Calculated properties

orthorhombic CaLaAlSn in Amm2, No. 38
functional: PET-MAD-S 1.6 (machine-learned potential)
lowest Γ-point phonon frequency excluding acoustic modes (imaginary reported as negative): 95.60 cm-1

Sc3Ru2Zn4 in C2/m
functional: PBEsol
lowest Γ-point phonon frequency excluding acoustic modes (imaginary reported as negative): 73.51 cm-1

C2H10N2OSe3W in P21/c
functional: MN12-SX
calculated energy band gap: 2.87 eV

monoclinic Be<sub>2</sub>Sn<sub>2</sub>P<sub>3</sub>Bi in C2, No. 5
functional: PBEsol
remark: doubtful: the gap is so narrow that the bands may be crossed or inverted
calculated direct gap E<sub>g</sub>,dir: 0.302 eV

C52H46O4 in P-1, at 1 GPa
functional: PET-MAD-S 1.6+D3(BJ) (machine-learned potential)
mean atomic volume: 8.6 Å3/atom
experiment: C52H46O4 (P-1) at ambient pressure: volume = 9.51 Å³/atom (100 K, diffraction)

Ca2Si3O8 in C2/m, +1% biaxial strain in the (001) plane
functional: r2SCAN
calculated energy band gap: 5.02 eV

CsLaSTe in R3m, -3.6% biaxial strain in the (0001) plane
functional: r2SCAN
calculated energy band gap: 1.64 eV

orthorhombic V<sub>2</sub>MoWS<sub>8</sub> in Pmm2, No. 25
functional: LDA
N(E) within ~0.4 eV of E<sub>F</sub>: 0.525 states/eV per atom

Pd3Ni2 in C2/c, spins ferromagnetic
functional: PBEsol
formation enthalpy: 0.05 eV per atom

orthorhombic La<sub>4</sub>Ir<sub>3</sub>Sn in Pmm2, No. 25, at 3 GPa
functional: r2SCAN
mean atomic volume: 25.0 Å3/atom

hexagonal MgCdCu<sub>3</sub>Sn in P6<sub>3</sub>mc, No. 186, on the lattice of MgCdCu3Ga
functional: HSE12
calculated energy band gap: 0.00 eV

Ti2WAl2 in C2/m
functional: PBEsol+DMFT
max. long-lived d moment (PM state): 0.143 μB
instantaneous d-shell moment (maximum over sites): 1.634 μB
quasiparticle mass enhancement factor m*/m<sub>b</sub>: 1.145